Simulation summary

According to r²SCAN+D3(BJ), In2IClBr4 (P1) has a volume of 32.4 Å³ per atom. According to GGA-PBEsol, ordered Ca2Si0.5Ge0.5 (R-3m) has a volume of 29.9 Å³ per atom. According to r²SCAN+SOC, RbMgRhH6 (rubidium magnesium rhodium hydride) (F-43m) has a volume of 11.5 Å³ per atom. In the lab, TiN (Fm-3m) shows a volume of 9.51 Å³/atom (diffraction). At the PET-OMAD-S (machine-learned potential) level, TiN (titanium nitride) (Pm-3m) shows a volume of 11.3 Å³ per atom. According to GGA-PBEsol, MoNi intermetallic (Pmma) has a volume of 12.7 Å³ per atom. At the HISS level, AlB4P5 (R3m) shows a volume of 13.0 Å³ per atom. According to GGA-PBEsol, VMoP2 (vanadium molybdenum phosphide) (Pmm2) (1/1 superlattice) has a volume of 13.5 Å³ per atom. At the SevenNet-l3i5 (machine-learned potential) level, Ga3Al2N4P (R3m) shows a volume of 12.5 Å³ per atom. At the HSE06 level, Ba4BiAsO8 (Cmmm) (-1.5% uniaxial strain along [100]) shows a volume of 16.5 Å³ per atom. At the r²SCAN level, LuRhF6 (lutetium rhodium fluoride) (R-3) shows a volume of 14.3 Å³ per atom. At the HSE06 level, TiRh7 intermetallic (Fm-3m) (+2% biaxial strain parallel to (001)) shows a volume of 13.9 Å³ per atom. At the HSE06 level, Ti2CuB2 (titanium copper boride) (Cmmm) shows a volume of 10.7 Å³ per atom. When CdSe (P63mc) is measured, the volume is 28.05 Å³/atom (diffraction). According to optB88-vdW, rock-salt CdSe has a volume of 23.6 Å³ per atom. According to GGA-PBEsol, Mg2HgSSe2 (P3m1) has a volume of 25.8 Å³ per atom. According to r²SCAN, MnFe2Pd intermetallic (I4/mmm) (remark: not the ground state) has a volume of 13.6 Å³ per atom. At the PET-OMAD-S (machine-learned potential) level, Ta4WMoRu2 intermetallic (Amm2) shows a volume of 15.9 Å³ per atom.